Computed values

formula; symmetry; measured; functional; volume [A^3/atom]
PtMgScLi; F-43m, No. 216; -; DFT (r2SCAN); 17
C6H8NNaO5; Ima2; volume = 10.38 Å³/atom (293 K, diffraction); r2SCAN+rVV10; 10
C7H11N3O2S; P-1, No. 2; volume = 9.66 Å³/atom (298 K, diffraction); r2SCAN+rVV10; 9
TlAu2Cs2; C2/c, No. 15; -; DFT (r2SCAN); 36
LaIr2Si2; P4/nmm; LaIr2Si2 (I4/mmm): volume = 17.18 Å³/atom (diffraction); DFT (r2SCAN); 18
La2Rh2Sb; Immm; -; DFT (r2SCAN); 23
UO2(NO3)2·6H2O; Cmc21, No. 36; -; r2SCAN+rVV10; 10
SnUNa2S4; P2/m, No. 10; -; DFT (r2SCAN); 24
terbium dodecaboride; Fm-3m, No. 225; -; DFT (r2SCAN); 8
SrRaSi; Pnma, No. 62; -; DFT (r2SCAN); 38
Ga11Mg3; Immm, No. 71; -; DFT (r2SCAN); 18
BaEuZn2O2Se2; P3m1; -; DFT (r2SCAN); 22
ScBr3; C2/m; -; r2SCAN+rVV10; 30
LuEuF5; C2/c, No. 15; -; DFT (r2SCAN); 13
CeLaTl2Se4; P2/m, No. 10; -; r2SCAN+rVV10; 31
GeCPH6Cl3; P1; -; r2SCAN+rVV10; 15